PET-MAD-S 1.6 (machine-learned potential) run on Ga3AlN4 (Cm), Cm order with 29% unlike pairs finished: volume = 11.1 Å³/atom
DFT (r2SCAN) run on LaSiGeTaO₈ (I4̄m2) finished: volume = 12.3 Å³/atom
DFT-PBEsol run on W₃Re (Immm), -1.6% uniaxial strain along [010] finished: volume = 15.3 Å³/atom
DFT-PBE run on IrPt3Si4 (Pm), -2% uniaxial strain along [001] finished: volume = 15.0 Å³/atom
RPBE run on BaCu2S2 (I4/mmm), -1% uniaxial strain along [100] finished: volume = 20.3 Å³/atom; vs lab value: unstrained BaCu2S2 (Pnma): volume = 19.67 Å³/atom (diffraction)
DFT (LDA) run on FeS (P4/nmm) finished: volume = 15.2 Å³/atom; vs lab value: volume = 17.03 Å³/atom (298 K, diffraction)
DFT-PBE run on ordered Sn₀.₅Ge₀.₅N (Ima2), +1.5% biaxial strain in the (010) plane finished: volume = 14.7 Å³/atom
PBE+D3(BJ) run on MoTe2 (P21/m) finished: volume = 24.2 Å³/atom; vs lab value: MoTe2 (P63/mmc): volume = 24.96 Å³/atom (diffraction)
MACE-MPA-0 (machine-learned potential) run on VO₂(R) finished: volume = 10.3 Å³/atom; vs lab value: volume = 9.77 Å³/atom (diffraction)
MACE-MPA-0+D3(BJ) (machine-learned potential) run on Sc₂MgSnO₆ (P6̄m2) finished: volume = 12.1 Å³/atom
rev-vdW-DF2 run on BaPd₂Sb₂ (P4/mmm) finished: volume = 26.5 Å³/atom
PET-OMAD-S+D3(BJ) (machine-learned potential) run on Mo2S3Se (P3m1) finished: volume = 16.9 Å³/atom
DFT (LDA) run on ordered CuCl₀.₅I₀.₅ (Amm2) (remark: doubtful: it relaxed to a cell whose proportions differ from the given one's by over 8%) finished: volume = 18.3 Å³/atom
PET-OMat-S (machine-learned potential) run on ideal β-cristobalite SiO₂, at 3 GPa finished: volume = 16.9 Å³/atom; vs lab value: SiO2 (Fd-3m) at ambient pressure: volume = 15.04 Å³/atom (diffraction)
MACE-MPA-0 (machine-learned potential) run on ordered Hg₀.₂Zn₀.₈S₀.₈Se₀.₂ (R3m) finished: volume = 22.2 Å³/atom
SevenNet-0 (machine-learned potential) run on 4H-Ge (P63/mmc) finished: volume = 23.8 Å³/atom; vs lab value: Ge (Fd-3m): volume = 22.64 Å³/atom (298 K, diffraction)
PET-MAD-S 1.6 (machine-learned potential) run on AuNaTe₄ (P2/c) (remark: doubtful: it relaxed to a cell whose proportions differ from the given one's by over 8%) finished: volume = 33.7 Å³/atom
DFT-PBE run on Hg₂ZnS₂Se (P3m1) finished: volume = 25.7 Å³/atom
DFT-PBEsol run on MnS (Fm-3m) (remark: not the ground state) finished: volume = 15.3 Å³/atom; vs lab value: volume = 17.82 Å³/atom (diffraction)
PW91 run on Hf2InC MAX phase (P63/mmc) finished: volume = 17.8 Å³/atom
revPBE run on T′-La2CuO4 (I4/mmm), at 2 GPa finished: volume = 14.7 Å³/atom; vs lab value: La2CuO4 (Cmce) at ambient pressure: volume = 13.58 Å³/atom (diffraction)
SevenNet-0 (machine-learned potential) run on Th₂Al (I4/mcm) finished: volume = 28.2 Å³/atom
SCAN run on BaTiS₃ (Pm3̄m) finished: volume = 22.4 Å³/atom; vs lab value: BaTiS3 (P63/mmc): volume = 22.92 Å³/atom (diffraction)
LAK run on Bi2PbSnO6 (Pmm2) finished: volume = 17.6 Å³/atom